Calculated properties

Experiment gives unstrained BaZrO3 (perovskite, Pm-3m) a band gap of 5.0 eV (powder, optical spectroscopy). When BaZrO3 (space group Cmmm) (under +0.8% of biaxial strain in the (110) plane) is calculated with HSE06@PBE, the theoretical largest eigenvalue gap in the neighborhood of the Fermi level is 4.892 eV and the theoretical electronic gap between occupied and empty levels is 4.892 eV. We ran PBE on AuCu3-type LuGa3 (remark: doubtful) and found that its mean magnitude of the group velocity on the Fermi surface is 7.427 10⁵ m/s. When Co (hcp, P63/mmc) is measured, the work function is 5.1 eV ((0001) face, 300 K, photoemission). We ran PBEsol on dhcp cobalt metal (0001) (space group P6_3/mmc) (4.0 Å thick film) and found that its vacuum work function is 5.11 eV. We ran PBE on HfZr2Ni3Al3 (010) (space group Amm2) (5.9 Å thick film) (remark: doubtful: it includes the strain energy of another functional's geometry) and found that its surface energy σ is 2.16 J m-2. We ran WC on Sc4InGa2AlN8 (space group Cm) and found that its formation energy from the elements is -1.40 eV/atom. We ran HSEsol on a (0001) film of MgSnO3 (about 10 Å thick) and found that its electron affinity is 2.91 eV. We ran PBE on orthorhombic palladium monosilicide (001) (9.1 Å thick film) (remark: doubtful: it includes the strain energy of another functional's geometry) and found that its surface energy σ is 1.58 J m-2. When AgCuAs2S2 (100) (space group Pmn2_1) (3.9 Å thick film) is calculated with PBE, the average nearest-neighbor distance ⟨d_NN⟩ is 2.277 Å, the extent of the slab's atomic coordinates along the surface normal is 2.555 Å and the min. internuclear distance is 2.209 Å. When germanium substituting for aluminum in 3C-aluminium nitride (1/27 substitution) is calculated with PET-OMat-S (machine-learned potential), the substitution energy is 2.54 eV. We ran rev-vdW-DF2 on a sheet of HfSn2S5Se (space group Cm) (2 layers) and found that its theoretical direct gap E_g,dir is 0.807 eV. When a neutral Sb-on-In antisite in InGa2As2Sb (space group P3m1) (24-atom cell, from the pure elements) is calculated with PBEsol, the E_f is 1.75 eV. We ran PET-MAD-S 1.6 (machine-learned potential) on HfZr2N2 (space group P2/m) and found that its highest zone-center phonon frequency of the computed cell is 478.2 cm⁻¹ and its ΔH_mix relative to Hf3N2 (R-3m) and Zr3N2 (R-3m) is -7.666 meV per atom. When Sr4AlGa3Ge4 (space group P-6m2) is calculated with SevenNet-l3i5 (machine-learned potential) (remark: doubtful: the cell and its end members may not have kept one structure), the ΔH_mix relative to SrAlGe (P-6m2) and SrGaGe (P-6m2) is -0.725 meV per atom. When Nb3MoCrN5 (space group P3m1) is calculated with PBEsol, the mean density of states in a window of roughly ±0.4 eV centred on E_F is 0.422 states/eV per atom. When Pd substituting for Cr in MgCr2S4 (space group Fd-3m) (25% Pd) is calculated with HSE06 (remark: doubtful: the moment doesn't fit the electron count, so bands are partly filled on this k-mesh), the theoretical largest eigenvalue gap in the neighborhood of the Fermi level is 0.684 eV, the theoretical electronic gap between occupied and empty levels is 0.000 eV, the total magnetic moment per cell is 8.75 μ_B and the largest single-site spin moment (m_max) is 2.854 μ_B. We ran PBE on gallium substituting for tin (site 1 of 2) in MgCdSn2O6 (space group R3) (1/8 substitution) (remark: doubtful: it includes the strain energy of another functional's geometry) and found that its substitution energy is 1.08 eV. When tellurium substituting for arsenic in Al4SbAs3 (space group P-43m) (1/12 substitution) is calculated with PBEsol (remark: doubtful), the total magnetic moment per cell is 0.035 μ_B and the largest single-site spin moment (m_max) is 0.000 μ_B. We ran r²SCAN+D3(BJ)-ATM on a sheet of Ga2TeSe (space group R3m) (2 layers) (remark: doubtful) and found that its ionization energy is 5.03 eV. When neutral antimony on the indium site in InGaAlSb3 (space group Imm2) (biaxial ε_∥ = +2% on (100) ≡ {100}_tet, 30 atoms/cell) is calculated with PBEsol, the average outward relaxation of the first-neighbor shell around the defect is 0.129 Å and the max. displacement of host atoms is 0.148 Å. When CdHgZnTe3 (space group P3m1) is calculated with PBE+D3(BJ), the hole effective mass m_h* harmonically averaged over directions is 0.083 m₀. When a two-dimensional crystal of 1T-hafnium(IV) sulfide (2L) is calculated with PBE+D3(BJ), the cleavage energy E_cl is 0.41 J m-2. When monoclinic gallium sesquioxide (100) (6.1 Å thick film) is calculated with WC (remark: doubtful: it includes the strain energy of another functional's geometry), the surface energy σ is 0.61 J m-2. When wurtzite carborundum (10-10) (13.4 Å slab, dangling bonds saturated with H) is calculated with PBE, the electron affinity is 2.30 eV. We ran PBEsol on Cu2TlSe2 (100) (space group I4/mmm) (7.6 Å thick film) and found that its surface energy σ is 0.45 J m-2.